[DFT (PBE)] PbCdTe2 (Pmn21), (100) surface, 6.8 Å film: specific surface energy = 0.36 J/m²
[DFT (PBEsol)] Al2Ru(110) surface (#225), 6.1 Å film: vacuum work function = 4.50 eV
[DFT (PBE)] AgCo3 (#221): magnetization M = 1.31 μB per atom
[r2SCAN meta-GGA] IrCoNiSi6(100) surface (#107), 7.7 Å film (remark: doubtful: it includes the strain energy of another functional's geometry): specific surface energy = 1.53 J/m²
[SevenNet-0 (machine-learned potential)] InAg3 (#139): formation energy = -0.05 eV/atom
[DFT (PBE)] Heusler LuCu2In: formation energy = -0.32 eV/atom
[PET-OMAD-S+D3(BJ) (machine-learned potential)] 4H-SiC(10-10) surface, 8.0 Å film, hydrogen-capped: γ (relative to bulk and molecular H2) = 0.340 J/m²
[DFT (PBE)] Mo3SeS5, sheet: average distance from each atom to its closest neighbor = 2.425 Å, thickness between the outermost atoms = 3.288 Å, cell parameter a = 5.548 Å, average distance between Se and its 3 nearest neighbours = 2.541 Å, average distance between S and its 3 nearest neighbours = 2.412 Å
[DFT (PBEsol)] TaZrN(100) surface (#129), 7.7 Å film: specific surface energy = 2.38 J/m²
[PET-OMAD-S (machine-learned potential)] Sn2PbSi3Ge6 (#8): volume per atom = 25.0 Å^3/atom
[r2SCAN meta-GGA] Zr2CN (P4/mmm): K_0 = 248 GPa
[HSE06 hybrid DFT] GaAl2As3 (#44): computed min. direct gap = 2.267 eV
[DFT-LDA] Mo (Im-3m), (001) surface, 9.4 Å film (remark: doubtful: it includes the strain energy of another functional's geometry): specific surface energy = 3.60 J/m² [expt.: Mo (bcc, Im-3m): mean surface energy = 2.2 J/m²]
[RPBE] ZnAl2O4 spinel (Fd-3m): computed E_g = 3.85 eV
[revTPSS] antiperovskite Sc3AlC: electronic DOS in a window of about ±0.4 eV centered on the Fermi energy = 0.339 states/eV per atom
[LAK] Zr2AlN MAX phase, Sn_Al, 1 in 8: electronic DOS in a window of about ±0.4 eV centered on the Fermi energy = 0.352 states/eV per atom
[MACE-MPA-0 (machine-learned potential)] ThAlPt2 (Cmcm): formation energy = -1.06 eV/atom
[rSCAN] SiGe7 (#25), neutral V_Ge (site 2 of 5), 32-atom cell (remark: doubtful: the moment doesn't fit the electron count, so bands are partly filled on this k-mesh): net magnetic moment of the simulation cell (spin only) = 0.667 μ_B, maximum site-projected spin moment = 0.055 μ_B
[DFT (PBEsol)] HfTaNbC3 (Imm2), (010) surface, 4.5 Å film: vacuum work function = 3.30 eV
[DFT (PBEsol)] geikielite (MgTiO3), (0001) facet, 18.5 Å film: conduction band minimum below the vacuum level = 2.39 eV
[DFT (PBEsol)] InAlGa4As6 (#156): mass density = 5.102 g/cc, average distance from each atom to its closest neighbor = 2.470 Å, cell parameter a = 4.042 Å, c = 20.02 Å, average distance between Ga and its 4 nearest neighbours = 2.467 Å, average distance between Al and its 4 nearest neighbours = 2.468 Å
[DFT (PBEsol)] Zr6CN5 (#164), neutral V_Zr (site 2 of 3), 36-atom cell, from the pure elements: formation enthalpy = 3.92 eV
[PBE+D3(BJ)] Hf2ZrSe6 (#12), two-dimensional structure, 2 layers: conduction band minimum below the vacuum level = 5.10 eV
[r2SCAN+rVV10] TaSn3Se8 (#12), two-dimensional structure, 1 layer (remark: doubtful): electronic DOS in a window of about ±0.2 eV centered on the Fermi energy = 0.231 states/eV per atom
[PET-OMAD-S (machine-learned potential)] B1 LaAs: volume per atom = 28.9 Å^3/atom [expt.: volume = 28.72 Å³/atom (diffraction)]
[DFT (PBE)] MoC (P63/mmc), (10-10) surface, 10.0 Å film: electronic DOS in a window of about ±0.2 eV centered on the Fermi energy = 0.397 states/eV per atom
[rev-vdW-DF2] 2H-WS2, two-dimensional structure, 2 layers: average distance from each atom to its closest neighbor = 2.417 Å, thickness between the outermost atoms = 9.378 Å, average spacing between neighboring layers = 6.223 Å
[DFT (PBEsol)] Fe3Ge (Pm-3m): formation energy = -0.13 eV/atom
[DFT (PBEsol)] scrutinyite-type SnO2: volume per atom = 12.0 Å^3/atom [expt.: SnO2 (P42/mnm): volume = 11.92 Å³/atom (diffraction)]
[PET-OMAD-S (machine-learned potential)] PdS2(010) surface (#61), 11.2 Å film: specific surface energy = 0.68 J/m²
[DFT (PBE)] GeC5Si2 (Cm), (010) surface, 7.5 Å film: specific surface energy = 2.29 J/m²
[bond-order (force field)] Zn3CdTe4 (#215): volume per atom = 29.0 Å^3/atom